[DFT-PBE] half-Heusler TiNiSi: formation energy = -0.76 eV/atom
[PET-OMat-S+D3(BJ) (machine-learned potential)] In5GaP6 (Pm, no. 6): formation energy = -0.21 eV/atom
[DFT-PBEsol] SnSi3O8 (R3m, no. 160): formation energy = -2.32 eV/atom
[PW91] Ta3NiSi4 (Pm, no. 6) (remark: doubtful: it includes the strain energy of another functional's geometry): formation energy = -0.29 eV/atom
[PET-OMat-S (machine-learned potential)] PdCuNiSn (Pmm2): formation energy = -0.20 eV/atom
[MACE-MPA-0 (machine-learned potential)] Ca2ScTaO6 (Amm2, no. 38): formation energy = -3.22 eV/atom
[DFT (r2SCAN)] PbMg2Se3 (P-3m1, no. 164): formation energy = -1.16 eV/atom
[PET-OMat-S (machine-learned potential)] AgCo2 (P-3m1, no. 164): formation energy = 0.29 eV/atom
[r2SCAN+rVV10] TiNbC2 (R-3m, no. 166) (remark: doubtful: it includes the strain energy of another functional's geometry): formation energy = -0.91 eV/atom
[PET-OMAD-S (machine-learned potential)] GaAlNAs (R3m, no. 160): formation energy = -0.27 eV/atom
[SevenNet-l3i5 (machine-learned potential)] Ba2NbSnO6 (P4/mmm, no. 123): formation energy = -2.46 eV/atom
[DFT (LDA)] BaCdFeH6 (F-43m, no. 216): formation energy = -0.30 eV/atom
[PET-OMAD-S (machine-learned potential)] Li7Sn2 (Cmmm, no. 65): formation energy = -0.40 eV/atom; vs observed: formation enthalpy -366 kJ/mol (taking Li₁₃Sn₅'s enthalpy from a CALPHAD assessment, at 298 K, from hydrogen sorption equilibria)
[DFT-PBEsol] PbZn2PAs (P4mm): formation energy = 0.05 eV/atom
[DFT (r2SCAN)] GeSiO4 (Pmn21, no. 31) (remark: doubtful: it includes the strain energy of another functional's geometry): formation energy = -2.36 eV/atom
[r2SCAN+rVV10] ReMoS2Se2 (R3m, no. 160) (remark: doubtful: it includes the strain energy of another functional's geometry): formation energy = -0.56 eV/atom
[DFT-PBEsol] IrPd3Si4 (P4mm, no. 99) (remark: doubtful: it includes the strain energy of another functional's geometry): formation energy = -0.58 eV/atom
[DFT-PBE] Bi2Sb2SeTe5 (Pm): formation energy = -0.20 eV/atom
[DFT-PBE] CsCl-type titanium aluminide: formation energy = -0.27 eV/atom; vs observed: TiAl (P4/mmm): formation enthalpy -17.4 kcal/mol (298 K)
[DFT (LDA)] ZrNb2CN2 (Immm, no. 71): formation energy = -1.54 eV/atom
[DFT-PBE] KLiGe2 (Imm2) (remark: doubtful: it includes the strain energy of another functional's geometry): formation energy = 0.10 eV/atom
[rSCAN] CsCl-type SiRu: formation energy = -0.61 eV/atom; vs observed: SiRu (phase not stated): formation enthalpy -67 kJ/mol (298 K)
[DFT (LDA)] Hg5SeTe4 (I-4, no. 82) (remark: doubtful: it includes the strain energy of another functional's geometry): formation energy = -0.17 eV/atom
[PET-OMat-S+D3(BJ) (machine-learned potential)] Zn2Cl3Br (P3m1): formation energy = -1.26 eV/atom